Calculated properties

KGeF3, (100) thin film, about 14 Å thick (on the ordered crystal's own axes), with Rb for the outermost K by r2SCAN → E_vac − E_VBM 5.00 eV
orthorhombic Ir6CoGa5 (space group Immm), neutral Ir vacancy (8-fold site), 24-atom cell, from the pure elements by HSE06 (remark: doubtful: it includes the strain energy of another functional's geometry) → defect formation enthalpy ΔHf 1.13 eV
rhombohedral Y2SnN (space group R-3m), (11-20) face, 3.5 Å film by mBEEF → calculated band-gap energy 0.00 eV
hexagonal Lu5Si3 (space group P63/mcm), As at the Si position, 16.7% As by r2SCAN+SOC → D(E) averaged from about 0.4 eV below to about 0.4 eV above EF 0.482 states/eV per atom
orthorhombic MnBiS2Cl (space group Pnma), (010) face, 5.7 Å film by HSE06 (remark: not the ground state) → calculated band-gap energy 1.47 eV
monoclinic Mg3LaY2Zn6In3 (space group C2) by PBEsol → V/N 20.9 Å^3/atom
cubic YCr4Cu3O12 (space group Im-3) by r2SCAN (remark: doubtful) → D(E) averaged from about 0.4 eV below to about 0.4 eV above EF 0.358 states/eV per atom, spin polarisation in the vicinity of the Fermi level 59.29 %, maximum local spin moment 1.978 μ_B
Pd6Sn2Si, (10-10) thin film, about 12 Å thick (on the ordered crystal's own axes), with Ni for the outermost Pd by PBEsol → E_vac − EF 4.65 eV
orthorhombic In6P2As3Sb (space group Pmm2), Ge at the As position (site 1 of 2), 1 in 6 by PBEsol → calculated HOMO-LUMO gap 0.000 eV
tetragonal YMn2GeSi (space group I4mm), (100) face, 7.7 Å film by HSE06 → calculated band-gap energy 0.00 eV
rhombohedral RaSrBr4 (space group R-3m) by r2SCAN → calculated largest eigenvalue gap in the neighborhood of the Fermi level 4.738 eV, calculated HOMO-LUMO gap 4.738 eV
PuSb2 (space group Cmce), (110) surface, 6.5 Å film by optPBE-vdW (remark: doubtful: it includes the strain energy of another functional's geometry) → E_surf 0.68 J m⁻²
Ga8Al3 (space group C2/m), (100) surface, 8.5 Å film by PBEsol+SOC (remark: doubtful: the cells may differ in a second way, such as a distortion that only some of them made, so their differences needn't come from the stated change) → D(E) averaged from about 0.2 eV below to about 0.2 eV above EF 0.340 states/eV per atom
triclinic Pt5B2 (space group P-1), neutral interstitial B, 28-atom cell, B-rich by r2SCAN → defect formation enthalpy ΔHf 0.30 eV
rhombohedral La3Au3As2PH3 (space group R3) by r2SCAN (remark: doubtful) → electron band mass 0.24 m₀
tetragonal Rb2PdH2 (space group I4/mmm) by PET-OMat-S (machine-learned potential) → stiffness matrix element C44 4.55 GPa, νH 0.260, polycrystalline longitudinal elastic wave velocity vl 2.507 km/s, polycrystalline transverse sound velocity 1.429 km/s, Debye characteristic temperature from elastic data 162.8 K
NiAs-type MgTe, Y at the Mg position, 1 in 18 by HSE06 → calculated largest eigenvalue gap in the neighborhood of the Fermi level 1.440 eV, calculated HOMO-LUMO gap 0.000 eV [lab value: undoped MgTe (F-43m): band gap 3.5 eV (quoted in the Experimental column of Table 1)]
MnIrCoSi (space group Imm2) by PBEsol → magnetic moment per atom 1.25 μ_B/atom
tetragonal Y3Sc4InN8 (space group P-4m2), neutral Sc vacancy (site 1 of 3), 32-atom cell by DD-RSH-CAM → calculated largest eigenvalue gap in the neighborhood of the Fermi level 0.823 eV, calculated HOMO-LUMO gap 0.000 eV, net μ_spin per cell 3 μ_B, maximum local spin moment 0.322 μ_B
MgI2 (space group R-3m), sheet, 1 layer by LDA → electron affinity (EA) 3.28 eV
BaCuAlSi2 (space group I-4m2) by HSE06 → D(E) averaged from about 0.2 eV below to about 0.2 eV above EF 0.167 states/eV per atom
K4LiAg3Se4 (space group I-42m) by HSE06 → calculated band-gap energy 1.86 eV
monoclinic MoPAs (space group C2/m), neutral As vacancy, 36-atom cell, from the pure elements by LDA (remark: doubtful: it includes the strain energy of another functional's geometry) → defect formation enthalpy ΔHf 2.51 eV
rhombohedral HfSn2S3Se3 (space group R3), two-dimensional structure, 1 layer by HSE06+D3 → calculated smallest valence-to-conduction band gap at the same k-point 1.762 eV